Computed values

[r2SCAN] wurtzite-stannite Cu2MnGeSe4: slope of E_g versus pressure = 51.1 meV/GPa, computed band gap volume deformation potential = -3.25 eV, computed derivative of the smallest direct gap with respect to ln V = -3.25 eV, log-log slope of magnetic moment versus volume = 0.10, bulk modulus = 63.7 GPa
[r2SCAN] K2BeO2 [P21/c]: slope of E_g versus pressure = 154 meV/GPa, computed band gap volume deformation potential = -5.93 eV, computed derivative of the smallest direct gap with respect to ln V = -6.04 eV, bulk modulus = 38.4 GPa
[r2SCAN+rVV10] Ti3TeS8 [R-3m]: slope of E_g versus pressure = -66.7 meV/GPa, computed band gap volume deformation potential = 1.90 eV, computed derivative of the smallest direct gap with respect to ln V = 4.93 eV, bulk modulus = 28.4 GPa
[r2SCAN] Sc2SeS2 [Immm]: slope of E_g versus pressure = -56.7 meV/GPa, computed band gap volume deformation potential = 3.29 eV, computed derivative of the smallest direct gap with respect to ln V = 1.60 eV, bulk modulus = 58.0 GPa
[r2SCAN+U] Zn2Cr3O8 [P63mc]: slope of E_g versus pressure = -5.9 meV/GPa, computed band gap volume deformation potential = 0.97 eV, computed derivative of the smallest direct gap with respect to ln V = 0.58 eV, log-log slope of magnetic moment versus volume = 0.53, bulk modulus = 163 GPa
[r2SCAN] CaB2S4 [R-3]: slope of E_g versus pressure = -101 meV/GPa, computed band gap volume deformation potential = 2.76 eV, computed derivative of the smallest direct gap with respect to ln V = 2.76 eV, bulk modulus = 27.2 GPa
[r2SCAN+U] SrCo3(PO4)3 [Imma]: slope of E_g versus pressure = -14.6 meV/GPa, computed band gap volume deformation potential = 1.71 eV, computed derivative of the smallest direct gap with respect to ln V = 1.70 eV, log-log slope of magnetic moment versus volume = 0.08, bulk modulus = 117 GPa
[r2SCAN+rVV10] CH3O3PPb [R-3]: slope of E_g versus pressure = -35.1 meV/GPa, computed band gap volume deformation potential = 0.42 eV, computed derivative of the smallest direct gap with respect to ln V = 0.29 eV, bulk modulus = 12.0 GPa
[r2SCAN+U] YCrO4 [I41/a]: slope of E_g versus pressure = -2.2 meV/GPa, computed band gap volume deformation potential = 0.34 eV, computed derivative of the smallest direct gap with respect to ln V = 0.28 eV, log-log slope of magnetic moment versus volume = 0.30, bulk modulus = 155 GPa; vs measured: bulk modulus = 151 GPa (powder, XRD in diamond-anvil cell)
[r2SCAN] MgSO3 [R-3]: slope of E_g versus pressure = -31.2 meV/GPa, computed band gap volume deformation potential = 2.46 eV, computed derivative of the smallest direct gap with respect to ln V = 2.11 eV, bulk modulus = 78.7 GPa
[r2SCAN] Sr3Zr2Nb2O12 [R-3m]: slope of E_g versus pressure = 13.9 meV/GPa, computed band gap volume deformation potential = -2.51 eV, computed derivative of the smallest direct gap with respect to ln V = -2.51 eV, bulk modulus = 180 GPa
[r2SCAN+U] Mg2Cr3O8 [P-1]: slope of E_g versus pressure = -6.6 meV/GPa, computed band gap volume deformation potential = 0.89 eV, computed derivative of the smallest direct gap with respect to ln V = -0.05 eV, log-log slope of magnetic moment versus volume = 0.41, bulk modulus = 134 GPa